DFT results

GW (G0W0@r2SCAN) run on alpha-quartz germanium dioxide (space group P3₁21, trigonal), strained +2.25% in shear between [11̄00] and [112̄0] finished: computed minimum direct band gap = 6.544 eV [lab value: unstrained GeO2 (hexagonal, quartz type, P3121): band gap 6.6 eV]
HSE06 run on beta-Cu2HgI4 (space group I-42m), +3% uniaxial strain along [001] finished: computed minimum direct band gap = 1.878 eV, ΔE vs. the undeformed cell = 1.480 meV/atom, tension-positive uniaxial stress = 0.469 GPa [lab value: Cu2HgI4 (I-42m): band gap 1.96 eV (film, optical measurement)]
HSE06+D3 run on trigonal Ga₄Te₃Se (space group P3m1, trigonal), strained +1.5% in shear between [0001] and [112̄0] finished: computed minimum direct band gap = 1.101 eV, ΔE vs. the undeformed cell = 0.144 meV/atom, shear stress component = 0.087 GPa
HSE06 run on orthorhombic ScGa₂AlN₄ (space group Amm2, orthorhombic), under uniaxial strain of +1.5% in the [100] direction, other dimensions fixed finished: computed minimum direct band gap = 3.816 eV
HSEsol+SOC run on trigonal ZrPtS₃Te (space group P3m1, trigonal), biaxially strained by -0.5% in the (0001) plane finished: computed minimum direct band gap = 1.068 eV
HSE06 run on tetragonal Li₂MgZnBi₂ (space group P4̄m2, tetragonal) finished: computed minimum direct band gap = 0.334 eV
HSE06 run on defect chalcopyrite zinc gallium telluride finished: computed minimum direct band gap = 1.921 eV [lab value: band gap 1.35 eV (defect chalcopyrite, 298 K, structure uncertain)]
DD-r2SCANH run on cubic zinc hexafluorosilicate (space group Fm3̄m, cubic) finished: computed minimum direct band gap = 13.03 eV
WC run on tetragonal SrCa₂NAs (space group P4/mmm, tetragonal) finished: computed minimum direct band gap = 0.263 eV
Hartree-Fock run on Cs2SrCdBr6 (space group Fm-3m) finished: computed minimum direct band gap = 11.33 eV
M05 run on Pb4ZnTeSe4 (space group I4/m) finished: computed minimum direct band gap = 2.208 eV
DD-RSH-CAM run on Cs2SrHgCl6 (space group Fm-3m) finished: computed minimum direct band gap = 6.185 eV
HSE06+D3(BJ) run on trigonal Sn₂PtS₃Se₃ (space group P3m1, trigonal), -2.4% [0001] uniaxial strain finished: computed minimum direct band gap = 1.951 eV, ΔE vs. the undeformed cell = 1.441 meV/atom, tension-positive uniaxial stress = -0.847 GPa
optB86b-vdW run on rhombohedral GaAl₂BAs₄ (space group R3m, rhombohedral) finished: computed minimum direct band gap = 0.276 eV
HSE12 run on rhombohedral Sb₂S₂Se (space group R3̄m, rhombohedral), pressurized to 4.5 GPa finished: computed minimum direct band gap = 0.576 eV [lab value: Sb2S2Se (alloy, Pnma): band gap 1.42 eV (film, optical transmission)]
DD-RSH-CAM run on alpha-aluminum arsenate finished: computed minimum direct band gap = 9.487 eV
HSE12s run on CdPbSe2 (space group Pmc21) finished: computed minimum direct band gap = 2.385 eV, hole effective mass (harmonic mean over directions) = 0.587 m₀
HSE06 run on MgPb2SnTe4 (space group C2/m) finished: computed minimum direct band gap = 1.003 eV
rVV10 run on rhombohedral antimony trisulfide (space group R3̄m, rhombohedral) finished: computed minimum direct band gap = 0.244 eV [lab value: Sb2S3 (Pnma): smallest direct gap 1.72 eV (single crystal, optical absorption)]
HSE06+D3(BJ) run on monoclinic POFCl₂ (space group P2₁/c, monoclinic), pressurized to 2 GPa finished: computed minimum direct band gap = 7.237 eV
r2SCAN run on tetragonal Ge₂C₃ (space group I4̄m2, tetragonal), lattice fixed to that of Si₂C₃ finished: computed minimum direct band gap = 0.996 eV
HSE06 run on orthorhombic Pb₇HgTe₈ (space group Pmmm, orthorhombic) finished: computed minimum direct band gap = 0.978 eV
HSEsol run on monoclinic GaTe (space group C2/m), +4.5% uniaxial strain along [010], other dimensions held finished: computed minimum direct band gap = 1.292 eV [lab value: unstrained GaTe (monoclinic layered, C2/m): band gap 1.66 eV (photoluminescence)]
HSE06 run on orthorhombic CdZn₃S₄ (space group Amm2, orthorhombic), biaxially strained by +0.8% in the (001) plane finished: computed minimum direct band gap = 2.829 eV [lab value: Cd0.25Zn0.75S (alloy, P63mc): band gap 3.2 eV (film, optical absorption)]
N12-SX run on trigonal Sn₂TiS₃Se₃ (space group P3m1, trigonal), pressurized to 2 GPa finished: computed minimum direct band gap = 1.070 eV
HSE06+D3(BJ) run on trigonal W₄S₅Se₃ (space group P3m1, trigonal), pressurized to 1.5 GPa finished: computed minimum direct band gap = 1.328 eV
r2SCAN run on B4 magnesium selenide finished: computed minimum direct band gap = 3.358 eV [lab value: MgSe (zincblende, F-43m): band gap 4.0 eV]
HSE06 run on monoclinic MgHfSiO₅ (space group Cc, monoclinic) finished: computed minimum direct band gap = 6.302 eV
GW (G0W0@LDA) run on orthorhombic hafnium oxide (space group Pmn2₁, orthorhombic), strained +1.12% in shear between [100] and [010] finished: computed minimum direct band gap = 5.940 eV [lab value: unstrained HfO2 (monoclinic, P21/c): smallest direct gap 5.61 eV (powder, 300 K, diffuse reflectance)]
evGW@r2SCAN run on wolframite-type scandium tantalate (space group P2/c, monoclinic), under uniaxial strain of -3% in the [010] direction, other dimensions fixed finished: computed minimum direct band gap = 6.906 eV
PBEsol+D3 run on SnBr4 (space group I-42m) finished: computed minimum direct band gap = 1.798 eV
DD-r2SCANH+SOC run on rhombohedral HgIn₄P₄Se (space group R3m, rhombohedral) finished: computed minimum direct band gap = 1.020 eV